In$_{2}$S$_{2}$Se [Cc, #9], -3% (001) biaxial strain by RPBE → calculated VBM–CBM gap 0.32 eV
LiAg$_{2}$Al [Pm$\bar{3}$m, #221] by GGA-PBEsol → calculated VBM–CBM gap 0.00 eV
Ta$_{2}$O$_{5}$ [Cm, #8], uniaxial [001] strain of +1.5% by GGA-PBEsol → calculated VBM–CBM gap 2.86 eV; vs measured: unstrained Ta2O5 (Amm2): band gap = 4.0 eV (powder, diffuse reflectance)
wurtzite AlAs [P63mc] by GW (G0W0 from PBE) → calculated VBM–CBM gap 2.31 eV; vs measured: AlAs (zinc blende, F-43m): band gap = 2.15 eV (300 K, indirect)
InGaAlP$_{3}$ [P3m1, #156], -3% (0001) biaxial strain by LAK → calculated VBM–CBM gap 1.71 eV
NaH$_{2}$OCl [Cmcm, #63] by HSE06@PBE → calculated VBM–CBM gap 6.60 eV
HfZr$_{2}$SnS$_{8}$ [I$\bar{4}$, #82] by GGA-PBE → calculated VBM–CBM gap 0.90 eV
In$_{2}$GaAlO$_{6}$ [R3, #146] by revTPSS → calculated VBM–CBM gap 2.00 eV
GaAlSb$_{2}$ [P$\bar{4}$m2, #115] by LDA → calculated VBM–CBM gap 0.45 eV
BaPbHf2O6 [P4/mmm] by PBE0@PBE → calculated VBM–CBM gap 5.71 eV
SnWO$_{5}$ [Pm, #6], -1.6% (001) biaxial strain by HSE → calculated VBM–CBM gap 2.05 eV
YSc$_{2}$AlN$_{4}$ [I4/mmm, #139] by GGA-PBEsol → calculated VBM–CBM gap 0.29 eV
MnNbSn$_{2}$ [P2$_{1}$, #4] by GGA-PBE → calculated VBM–CBM gap 0.00 eV
Rh5PtB6 [R32], +1% biaxial strain in the (0001) plane by r²SCAN → calculated VBM–CBM gap 0.00 eV
TiSiC$_{2}$ [P3m1, #156], at the lattice parameters of HfSiC$_{2}$ by GGA-PBE → calculated VBM–CBM gap 1.03 eV
chalcopyrite MgSiAs$_{2}$ by HSE06@PBE → calculated VBM–CBM gap 1.75 eV; vs measured: band gap = 1.83 eV